Q: What does DFT-r2SCAN give for monoclinic Sr2MnO3 (space group C2/c) (+2% (001) biaxial strain) (remark: not the ground state)?
A: The net magnetic moment is 0.8 μB/atom.

Q: What does DFT-HSE06 give for cubic Sr2ZrHfO6 (space group Fm-3m)?
A: The theoretical smallest direct gap is 5.091 eV.

Q: What does DFT-r2SCAN give for rhombohedral InGa5B2P8 (space group R3m) (+1.6% [0001] uniaxial strain)?
A: The energy relative to the unstrained cell is 2.994 meV/atom and the uniaxial stress, positive in tension is 3.272 GPa.

Q: What does PET-OMat-S+D3(BJ) (machine-learned potential) give for orthorhombic Na2H11PO8 (space group Pmn2_1) (-1.5% [100] uniaxial strain) (remark: without LO-TO splitting)?
A: The highest zone-center phonon frequency is 3511 cm-1.

Task: estimate the rev-vdW-DF2 result for a sheet of TaReS2Se2 (remark: doubtful).
Answer: electron affinity 4.7 eV

Task: estimate the DFT-r2SCAN result for layered hexagonal MgMoN2 (under +4.5% shear between [11-20] and [0001]).
Answer: median energy of the optical transitions 4.849 eV, energy relative to the unstrained cell 11.19 meV/atom and shear stress 8.222 GPa

Task: estimate the r2SCAN+rVV10 result for monoclinic Nb2SnTe6 (space group C2/m).
Answer: volume 29 Å³/atom

Task: estimate the DFT-HSE06 result for Ta3Ag (space group Cmmm) (at 8 GPa).
Answer: theoretical band gap 0.0 eV

Task: estimate the PET-OMat-S (machine-learned potential) result for cubic TiIr2Ge (space group Fm-3m).
Answer: volume 15 Å³/atom

In experiments on unstrained Sn2Cu5S7 (C2), the volume is 19.59 Å³/atom (293 K, diffraction).
Q: What does DFT-r2SCAN give for monoclinic Sn2Cu5S7 (space group C2) (-1.2% (100) biaxial strain)?
A: The volume is 19 Å³/atom.

Experiment gives LaCuS2 (P21/c) a volume of 20.86 Å³/atom (diffraction).
Task: estimate the DFT-HSE06 result for hexagonal LaCuS2 (space group P6_3/mmc).
Answer: volume 30 Å³/atom

Q: What does SevenNet-l3i5 (machine-learned potential) give for rhombohedral NiAgCu5 (space group R3m)?
A: The lowest optical phonon at the zone centre (negative if imaginary) is 38.90 cm⁻¹.

Task: estimate the DFT-HSE06 result for cubic TiGe (space group P2_13) (remark: doubtful: it includes the strain energy of another functional's geometry).
Answer: formation energy -0.5 eV/atom

Q: What does DFT-HSE06 give for rhombohedral ScInS2 (space group R3m)?
A: The lattice constant a is 3.733 Å, the lattice constant c is 22.62 Å, the density is 4.086 g/cm³, the mean distance to the nearest neighbour is 2.723 Å, the shortest distance from In to its first shell of neighbours is 3.127 Å and the longest distance from In to its first shell of neighbours is 3.225 Å.

Q: What does DFT-r2SCAN give for hexagonal YSH (space group P-6m2)?
A: The volume is 15 Å³/atom.

Q: What does TM give for tetragonal Ca2Ir4ZnSi3 (space group P-4m2)?
A: The volume is 17 Å³/atom.

Task: estimate the DFT-PBEsol result for LiLu2RuO6 (space group C2/m) (on the lattice of LiLa2RuO6).
Answer: net magnetic moment 0.3 μB/atom

Task: estimate the DFT-HSE06 result for tetragonal FrRb2TaTe4 (space group P-42m) (P222-ordered, unlike-pair fraction 67%).
Answer: energy relative to the I-42m order 6.330 meV/atom

Task: estimate the DFT (LDA) result for rhombohedral GaAl3P3Sb (space group R3m).
Answer: mean electron effective mass 0.23 m_e

Q: What does CAM-B3LYP give for rhombohedral In2S2Se (space group R-3m)?
A: The theoretical smallest direct gap is 3.883 eV.

Q: What does mBJ give for monoclinic Mg3P2 (space group C2/m)?
A: The hole mass (harmonic mean over directions) is 0.548 m_e.

Experimentally, C44H34N2O6 (P-1) has a volume of 9.26 Å³/atom (150 K, diffraction).
Task: estimate the rVV10 result for triclinic C44H34N2O6 (space group P-1).
Answer: volume 9 Å³/atom

Experimentally, NiF2 (P42/mnm) has a band gap of 9.0 eV.
Q: What does HSEsol give for rutile NiF2 (space group P4_2/mnm)?
A: The theoretical band gap is 5.7 eV.

Q: What does DFT-r2SCAN give for rhombohedral MgV3Fe8 (space group R3m) (fixed MgTa3Fe8 cell) (remark: doubtful)?
A: The density of states within about 0.4 eV of the Fermi level is 0.735 states/eV per atom, the spin polarisation near the Fermi level is -13.18 % and the largest spin moment on one atom is 2.592 μB.

Task: estimate the DFT (LDA) result for MoRu2Co (space group Cmcm).
Answer: density of states within about 0.2 eV of the Fermi level 0.710 states/eV per atom

Experiment gives RbH (Fm-3m) a bulk modulus of 10 GPa (powder, high-pressure X-ray diffraction).
Q: What does WC give for rock-salt RbH (space group Fm-3m)?
A: The bulk modulus is 10 GPa.

Task: estimate the DD-PBE0 result for triclinic C6H10Br2HgN2S4 (space group P-1) (under 3 GPa pressure).
Answer: theoretical band gap 4.6 eV

Q: What does DFT-HSE06 give for rhombohedral LiGe2 (space group R-3m)?
A: The theoretical band gap is 0.0 eV.

Task: estimate the PBEsol+U result for monoclinic Na3Mn2BiO6 (space group C2/m) (under 5 GPa pressure).
Answer: net magnetic moment 0.0 μB/atom

Task: estimate the DFT-PBEsol result for trigonal Ba3La6CoRu2 (space group P-31m).
Answer: elastic constant C33 28.36 GPa, elastic constant C44 7.23 GPa, Poisson's ratio (Hill average) 0.303, longitudinal speed of sound in a polycrystal 2.472 km/s, transverse speed of sound in a polycrystal 1.313 km/s and elastic Debye temperature 132.9 K

Q: What does r2SCAN+D3(BJ) give for SnZrSe2Te2 (space group Cm)?
A: The mean distance from the Sn site to its 6 nearest neighbours is 2.861 Å.

Task: estimate the DFT-HSE06 result for monoclinic In7P2As3Sb2 (space group Cm).
Answer: theoretical smallest direct gap 0.183 eV